Within r2SCAN, O₅ScSiY in C2/c is found to have a V/N of 12.4 Å³ per atom. the W-Mo compound WMo₄ in C2/m was studied in r2SCAN, where its V/N equals 15.7 Å³ per atom. Rb2Ba(CO3)2 in R-3m was studied in r2SCAN+rVV10, where its V/N equals 16.8 Å³ per atom. tetradymite-type Bi₂SeTe₂ was studied in r2SCAN+rVV10, where its V/N equals 33.2 Å³ per atom. the In-Ga compound In₂Ga₃ in R-3m was studied in r2SCAN, where its V/N equals 21.5 Å³ per atom. Measurements on Ba2YReO6 (P21/c) find a volume of 14.68 Å³/atom (diffraction). Ba2YReO6 in Fm-3m was studied in r2SCAN, where its V/N equals 14.7 Å³ per atom. Within r2SCAN, MoAlSi in I4mm is found to have a V/N of 14.3 Å³ per atom. Within HSE06, Ca₂NdTaO₆ (calcium neodymium tantalum oxide) in Pc is found to have a V/N of 13.4 Å³ per atom. Within r2SCAN+rVV10, SrGa2Br6 in R3 is found to have a V/N of 33.5 Å³ per atom. La₂InTe (lanthanum indium telluride) in Fm-3m was studied in r2SCAN, where its V/N equals 31.4 Å³ per atom. Within HSE06, Hf6PtC4 in Cmcm is found to have a V/N of 14.6 Å³ per atom. Within r2SCAN, Ca3TeO6 in P21/c is found to have a V/N of 13.0 Å³ per atom. Within r2SCAN+rVV10, AsGe₂Te₆ in C2/c is found to have a V/N of 28.4 Å³ per atom. CaNaO₆WY in P2₁ was studied in r2SCAN, where its V/N equals 12.7 Å³ per atom. Within HSE06, Mg₂OTe in Pmmn is found to have a V/N of 17.4 Å³ per atom. LuWO₄ (lutetium tungsten oxide) in P-1 was studied in r2SCAN+U, where its V/N equals 12.4 Å³ per atom. Ga5As3Te3 in Cm was studied in r2SCAN, where its V/N equals 26.5 Å³ per atom. Within r2SCAN+rVV10, Ag₂HgS₃SnTe in Cm is found to have a V/N of 26.1 Å³ per atom. the Ta-Ga compound TaGa in Cmcm was studied in r2SCAN, where its V/N equals 16.2 Å³ per atom. Sr2Zr7O16 in R-3 was studied in r2SCAN, where its V/N equals 12.8 Å³ per atom. Ag3AsSe4 in Pmn21 was studied in r2SCAN, where its V/N equals 25.3 Å³ per atom. PbSnO₄ (lead tin oxide) in P3₁21 was studied in r2SCAN, where its V/N equals 16.5 Å³ per atom. KCuZrTe₃ (potassium copper zirconium telluride) in Pnma was studied in r2SCAN, where its V/N equals 30.0 Å³ per atom. In the lab, Pt3Pb (Pm-3m) shows a volume of 16.71 Å³/atom (diffraction). Within PBEsol, L12 Pt3Pb in Pm-3m is found to have a V/N of 16.8 Å³ per atom. Within r2SCAN+rVV10, ZnAlON in Pmc21 is found to have a V/N of 10.9 Å³ per atom. Within r2SCAN+rVV10, Nd5CuBi3 in P63/mcm is found to have a V/N of 28.9 Å³ per atom. Within HSE06, CaCdO₂ (calcium cadmium oxide) in Pmma is found to have a V/N of 15.8 Å³ per atom. When PbBPO5 (P3121) is measured, the volume is 11.55 Å³/atom (diffraction). Within r2SCAN, PbBPO5 in P3121 is found to have a V/N of 11.9 Å³ per atom. In the lab, Li2RhGa (F-43m) shows a volume of 13.72 Å³/atom (diffraction). Within r2SCAN, the Li-Rh-Ga compound Li₂RhGa in F-43m is found to have a V/N of 13.1 Å³ per atom. the Mo-Be compound MoBe in Cmcm was studied in r2SCAN, where its V/N equals 11.6 Å³ per atom. SbSe₃Y₄ in I4/mmm was studied in r2SCAN, where its V/N equals 25.5 Å³ per atom. Within HSE06, Hg2SnSiAs4 in I-4 is found to have a V/N of 26.2 Å³ per atom.